DFT (r2SCAN) run on PbSnCd₂Ge₂P₂As₂ (space group P1, #1), +1.6% (100) biaxial strain, out-of-plane dimension fixed finished: density of states within about 0.2 eV of the Fermi energy = 0.071 states/eV per atom, ΔE vs. the undeformed cell = 4.778 meV/atom, mean biaxial stress (tension positive) = 1.860 GPa
hybrid DFT (HSE06) run on MgNiCuZn (space group F-43m), at 7.5 GPa finished: lowest Γ-point phonon frequency excluding acoustic modes (imaginary reported as negative) = 152.5 cm⁻¹
SG4 run on TaZrSi (space group I4/mmm, #139) finished: elastic constant C33 = 347.1 GPa, elastic constant C44 = 88.66 GPa, VRH Poisson's ratio = 0.322
PET-MAD-S 1.6 (machine-learned potential) run on monoclinic HfO2 (space group P21/c), -3.6% uniaxial strain along [100] finished: volume per atom = 11.4 Å^3/atom; vs measured: unstrained HfO2 (P21/c): volume 11.53 Å³/atom (diffraction)
hybrid DFT (HSE06) run on HgLiKF₆ (space group P312, #149) (remark: without LO-TO splitting) finished: maximum zone-center phonon frequency (no LO-TO splitting) = 466 cm⁻¹
DFT (PBEsol) run on Sr₃SSe₂ (space group Immm, #71) finished: volume per atom = 28.6 Å^3/atom
DFT (PBEsol) run on ZnLi₂SiS₂Se₂ (space group C2, #5) finished: static dielectric constant = 8.0
DFT (PBEsol) run on Ag₂CuZr (space group I4̄m2, #119) finished: volume per atom = 16.5 Å^3/atom
DFT (PBEsol) run on AlRuTa (space group Cmcm, #63) finished: volume per atom = 15.5 Å^3/atom
r2SCAN+D3(BJ) run on Y₂OS₂ (space group Cmc2₁, #36) (remark: doubtful) finished: hole effective mass m_h* harmonically averaged over directions = 1.369 m_0
DFT (r2SCAN) run on ZnPb₂S₃ (space group C2/m, #12) finished: hole effective mass m_h* harmonically averaged over directions = 0.423 m_0
DFT (r2SCAN) run on BiAgCaSr (space group F4̄3m, #216), in the SrCaAgSb lattice (remark: doubtful: the gap is so narrow that the bands may be crossed or inverted) finished: calculated minimum direct energy gap = 0.191 eV